Calculated properties

Na1 P1 S2 Sc2 (R-3m, #166) | r2SCAN+rVV10 | average volume per atom 19.7 A^3/atom
As9 P2 Rb3 (Pbcn, #60) | r2SCAN+rVV10 | average volume per atom 31.9 A^3/atom
Ir1 Te3 (Pnnm, #58) | r2SCAN+rVV10 | average volume per atom 25.8 A^3/atom
Ca1 Mg1 N3 Ta1 (Cc, #9) | r2SCANh | average volume per atom 14.7 A^3/atom
Ag2 Cd3 I18 Mg5 (P321, #150) | r2SCAN+rVV10 | average volume per atom 34.6 A^3/atom
O6 Si1 Ta2 (P4<sub>2</sub>/mnm, #136) | DFT-r2SCAN | average volume per atom 10.3 A^3/atom
Be2NOF5 (P3) | r2SCAN+rVV10 | average volume per atom 11.6 A^3/atom
Fe4 Ge1 (R-3m, #166) | DFT-r2SCAN | average volume per atom 12.0 A^3/atom
Rh1 S3 Sm1 (Pnma, #62) | HSE06+D3 | average volume per atom 17.6 A^3/atom
Ba4 Fe1 O12 Sr1 Ta2 (Cm, #8) | r2SCAN+U | average volume per atom 15.1 A^3/atom
Cu3 I2 In1 Te2 (P-4m2, #115) | DFT-r2SCAN | average volume per atom 28.9 A^3/atom
B4 Be1 C1 Hf3 (P-6m2, #187) | DFT-r2SCAN | average volume per atom 9.9 A^3/atom
Ca4 Cd1 O5 (I4/m, #87) | DFT-r2SCAN | average volume per atom 13.6 A^3/atom
Al4 As5 In1 (P2<sub>1</sub>, #4) | r2SCAN+rVV10 | average volume per atom 23.7 A^3/atom
Cu1 F6 V1 (P-1, #2) | DFT-r2SCAN | average volume per atom 12.1 A^3/atom
(ClF2)(PF6) (C2/c) | r2SCAN+rVV10 | average volume per atom 12.9 A^3/atom
Al3 Cs1 Si1 (Pnma, #62) | DFT-r2SCAN | average volume per atom 29.4 A^3/atom
Ba3 O6 Te1 (P-1, #2) | DFT-r2SCAN | average volume per atom 16.7 A^3/atom
Cu3 Ni1 O6 Pd2 (I4<sub>1</sub>22, #98) | DFT-r2SCAN | average volume per atom 11.1 A^3/atom
Mo2Al2GeSi (P4mm) | DFT-r2SCAN | average volume per atom 14.6 A^3/atom
Be1 Ge1 H1 Tb1 (P4/nmm, #129) | DFT-r2SCAN | average volume per atom 13.8 A^3/atom
alpha-TiNI (Pmmn) | r2SCAN+rVV10 | average volume per atom 20.8 A^3/atom; vs measured: volume 20.68 Å³/atom (diffraction)
Mg4Sb2S7 (P-1), no spin | r2SCAN+rVV10 | average volume per atom 20.1 A^3/atom
Be2 Se1 Te1 (I-42d, #122) | DFT-HSE06 | average volume per atom 19.6 A^3/atom
Po2 Sb1 Tl1 (P6<sub>3</sub>/mmc, #194) | r2SCAN+rVV10 | average volume per atom 35.5 A^3/atom
Cs1 La1 O4 Si1 (P2<sub>1</sub>/c, #14) | DFT-r2SCAN | average volume per atom 16.0 A^3/atom
Ga1 Li1 O3 Zn1 (C222, #21) | DFT-HSE06 | average volume per atom 11.1 A^3/atom
O3 Sn1 Ti1 (I4/m, #87) | DFT-r2SCAN | average volume per atom 14.4 A^3/atom
Li2 O2 (P-6m2, #187) | DFT-r2SCAN | average volume per atom 8.2 A^3/atom; vs measured: Li2 O2 (P63/mmc): volume 8.37 Å³/atom (diffraction)
Pt3 Re1 (R-3m, #166) | DFT-r2SCAN | average volume per atom 15.1 A^3/atom
Cu2 K2 O9 Se3 (P2<sub>1</sub>/c, #14) | r2SCAN+U | average volume per atom 14.5 A^3/atom
Au1 Ca1 O2 (Cmce, #64) | DFT-r2SCAN | average volume per atom 14.1 A^3/atom